[PET-OMAD-S (machine-learned potential)] TaScO4 [C2/c]: volume = 10.9 Å3/atom
[DFT (PBEsol)] Al4RuAgCo4 [P2/m]: volume = 12.9 Å3/atom
[DFT-LDA] RuGa2 [Fddd]: volume = 13.6 Å3/atom
[DFT-LDA] AlCuNiW [F-43m]: volume = 12.5 Å3/atom
[HSE06 hybrid DFT] PbTe [P63/mmc]: volume = 35.2 Å3/atom [experimental value: PbTe (Fm-3m): volume 33.61 Å³/atom (298 K, diffraction)]
[MS0] Cu2InGaSe4 [I-4]: volume = 23.1 Å3/atom
[rVV10] B19 AuTi martensite: volume = 17.5 Å3/atom [experimental value: AuTi (Pm-3m): volume 17.23 Å³/atom (diffraction)]
[r2SCAN meta-GGA] Zr3HfY4Sb4 [C2/m]: volume = 25.3 Å3/atom
[r2SCAN-L] zinc-blende CdS, -1% (110) biaxial strain: volume = 25.4 Å3/atom [experimental value: unstrained CdS (F-43m): volume 24.81 Å³/atom (diffraction)]
[r2SCAN+rVV10] PbSi2CGe2 [P3m1], +2% biaxial strain in the (11-20) plane: volume = 20.8 Å3/atom
[SevenNet-0+D3(BJ) (machine-learned potential)] CsAg2Cl3 [Immm]: volume = 27.9 Å3/atom
[r2SCAN+D3(BJ)] GaAl5P5As [Cm], +1% biaxial strain in the (001) plane: volume = 20.9 Å3/atom